DFT results

orthorhombic Sr<sub>3</sub>Al<sub>2</sub>SnGe (space group #44), neutral Ge on the Al site (Ge<sub>Al</sub>) (next to 1 Al and 2 Ge), 35-atom cell / r2SCAN meta-GGA / mean outward relaxation of the nearest neighbours around the defect 0.032 Å / max. displacement of host atoms 0.066 Å
trigonal InAl<sub>5</sub>P<sub>4</sub>Sb<sub>2</sub> (space group #156), Ge dopant on a Sb site (Ge<sub>Sb</sub>) (next to 1 Al and 3 In), 1 in 6 / DFT (PBEsol) / electronic DOS in a window of about ±0.4 eV centered on the Fermi energy 0.080 states/eV per atom
orthorhombic In<sub>3</sub>AsS<sub>2</sub>(001) slab (space group #71), 11.9 Å film / r2SCAN meta-GGA (remark: doubtful) / vacuum work function 4.56 eV
orthorhombic ZrNbTaAu<sub>2</sub> (space group #63) / vdW-DF3-opt1 / theoretical band gap E<sub>g</sub> 0.00 eV
trigonal ordered Cd<sub>0.25</sub>Zn<sub>0.75</sub>S<sub>0.75</sub>Se<sub>0.25</sub> (space group #156), neutral Zn on the Cd site (Zn<sub>Cd</sub>) (next to 1 S and 3 Se), 48-atom cell / r2SCAN meta-GGA / theoretical largest spacing between adjacent energy levels near the Fermi level 1.430 eV / theoretical energy gap between occupied and unoccupied states 1.430 eV
LuPtSi (space group Fdd2) / r2SCAN meta-GGA / theoretical band gap E<sub>g</sub> 0.00 eV
orthorhombic ordered Mg<sub>0.4</sub>Cd<sub>0.6</sub>Se<sub>0.4</sub>Te<sub>0.6</sub> (space group #44) / r2SCAN+rVV10 / CBM effective mass 0.15 m_e
CrPd2Au6 (space group C2/m), (010) surface, 4.0 Å film / r2SCAN meta-GGA (remark: not the ground state) / net spin moment 0.51 Bohr magnetons per atom
CoCrAs2 (space group Pmn21) / r2SCAN+rVV10 / net spin moment 0.84 Bohr magnetons per atom
orthorhombic Ge<sub>2</sub>Si (space group #25), neutral Si on the Ge site (Si<sub>Ge</sub>) (site 8 of 8), 48-atom cell / r2SCAN meta-GGA / mean outward relaxation of the nearest neighbours around the defect -0.039 Å / max. displacement of host atoms 0.041 Å
CdI2-type HfS<sub>2</sub>, Mn dopant on a Hf site (Mn<sub>Hf</sub>), 1 in 9 / PET-OMat-S (machine-learned potential) (remark: doubtful: it includes the strain energy of another functional's geometry) / ΔE<sub>sub</sub> 3.52 eV
orthorhombic Ba<sub>3</sub>Al<sub>2</sub>GeSi(010) slab (space group #44), 12.5 Å film / DFT-LDA (remark: doubtful: it includes the strain energy of another functional's geometry) / specific surface energy 0.98 J/m2
tetragonal WV<sub>2</sub>O<sub>6</sub> (space group #136) / r2SCAN meta-GGA / unit-cell parameter a 4.621 Å / c 8.868 Å [experiment: a = 4.629, c = 8.912 Å (trirutile, X-ray powder diffraction)]
orthorhombic FeCo<sub>5</sub>Ni<sub>12</sub>(100) slab (space group #65), 10.4 Å film / HSE12 (remark: doubtful: it includes the strain energy of another functional's geometry) / specific surface energy 0.97 J/m2
tetragonal PdCuIn<sub>4</sub> (space group #97) / DFT (PBEsol) / elastic stiffness constant C<sub>44</sub> 17.17 GPa / Poisson's ratio (Voigt–Reuss–Hill average) 0.383 / polycrystalline longitudinal sound velocity 3.628 km s⁻¹ / S-wave velocity of the polycrystalline material 1.580 km s⁻¹ / Debye temperature (elastic) 197.5 K
α-Zn<sub>3</sub>V<sub>2</sub>O<sub>8</sub>, As dopant on an O site (As<sub>O</sub>) (4-fold site), 1 in 16 / r2SCAN meta-GGA / ΔE<sub>sub</sub> 6.05 eV
monoclinic Fe<sub>5</sub>Co<sub>7</sub>Pt<sub>2</sub> (space group #12) / r2SCAN meta-GGA / electronic DOS in a window of about ±0.4 eV centered on the Fermi energy 0.578 states/eV per atom / spin polarization near E<sub>F</sub> -55.05 % / max. atomic spin moment m<sub>s</sub> 3.093 μ_B
tetragonal ordered La<sub>3</sub>Sn<sub>0.5</sub>Ge<sub>0.5</sub> (space group #123), neutral vacancy on the La sublattice (V<sub>La</sub>) (next to 8 La and 4 Sn), 32-atom cell / optB88-vdW / electronic DOS in a window of about ±0.4 eV centered on the Fermi energy 1.191 states/eV per atom
tetragonal RuSn<sub>2</sub> (space group #140), Au dopant on a Ru site (Au<sub>Ru</sub>), 1 in 8 / mBEEF (remark: doubtful: it includes the strain energy of another functional's geometry) / ΔE<sub>sub</sub> -0.12 eV
monoclinic Hg<sub>2</sub>TeBr<sub>3</sub> (space group #14), neutral vacancy on the Hg sublattice (V<sub>Hg</sub>) (4-fold site), 24-atom cell / HSE06+D3(BJ) / theoretical largest spacing between adjacent energy levels near the Fermi level 2.134 eV / theoretical energy gap between occupied and unoccupied states 2.134 eV [experiment: undoped Hg2TeBr3 (P21/c): band gap = 2.03 eV (optical absorption edge)]
orthorhombic Ru<sub>2</sub>Co<sub>2</sub>NiAl<sub>5</sub>(010) slab (space group #38), 6.1 Å film / HSE06 hybrid DFT / net spin moment 0.35 Bohr magnetons per atom
RbCdSbBr3Cl3 (space group P1) / optPBE-vdW (remark: doubtful: it relaxed to a cell whose proportions differ from the given one's by over 8%) / direction-averaged hole mass m<sub>h</sub> (harmonic mean) 2.384 m_e / RbCdSbCl<sub>6</sub>–RbCdSbBr<sub>6</sub> mixing energy (P312 endmembers as reference) -2.132 meV/atom
orthorhombic CoC<sub>4</sub>N<sub>2</sub>H<sub>4</sub>Cl<sub>2</sub> (space group #65), 2D form, 1 layer / EV93 / max. atomic spin moment m<sub>s</sub> 2.565 μ_B
tetragonal La<sub>2</sub>RuNi<sub>3</sub>Si<sub>4</sub> (space group #115), Pd dopant on a Ru site (Pd<sub>Ru</sub>), 1 in 4 / DFT (PBEsol) / ΔE<sub>sub</sub> -0.12 eV
rhombohedral Ba<sub>8</sub>Pt<sub>3</sub>S (space group #166) / DFT-LDA / electronic DOS in a window of about ±0.4 eV centered on the Fermi energy 0.736 states/eV per atom
ZrV2O7 (space group Pa-3), H substituting for O (next to 1 V), 1 in 28 / HSE06 hybrid DFT / theoretical largest spacing between adjacent energy levels near the Fermi level 2.085 eV / theoretical energy gap between occupied and unoccupied states 2.085 eV / total magnetic moment per cell 1 μ_B / max. atomic spin moment m<sub>s</sub> 0.730 μ_B [experiment: undoped ZrV2O7 (Pa-3): optical gap = 2.05 eV (ceramic, 298 K, UV-vis absorption)]
orthorhombic La<sub>3</sub>ScO<sub>6</sub> (space group #38) / AM05 / theoretical largest spacing between adjacent energy levels near the Fermi level 3.670 eV / theoretical energy gap between occupied and unoccupied states 3.670 eV
CaMnSi2O6 (space group C2/c), Ga substituting for Si, 1 in 8 / r2SCAN meta-GGA (remark: not the ground state) / unit-cell parameter a 9.927 Å / b-axis length 9.030 Å / c 5.322 Å / average bond length at the dopant site (4 nearest neighbors) 1.838 Å / relative change in volume per atom -0.504 %
rhombohedral Rb<sub>3</sub>K<sub>2</sub>AgSb<sub>2</sub> (space group #166) / AM05 / CBM effective mass 0.16 m_e
VMo2 (space group I4/mmm), neutral Mo vacancy, 27-atom cell / DFT-LDA / electronic DOS in a window of about ±0.4 eV centered on the Fermi energy 0.771 states/eV per atom
tetragonal BaSrCa<sub>2</sub>Pt (space group #123), neutral B interstitial (B<sub>i</sub>), 30-atom cell / HSE06 hybrid DFT / electronic DOS in a window of about ±0.4 eV centered on the Fermi energy 0.663 states/eV per atom
orthorhombic Hf<sub>2</sub>CuSi<sub>4</sub>(001) slab (space group #63), 3.6 Å film / r2SCAN meta-GGA / vacuum work function 4.50 eV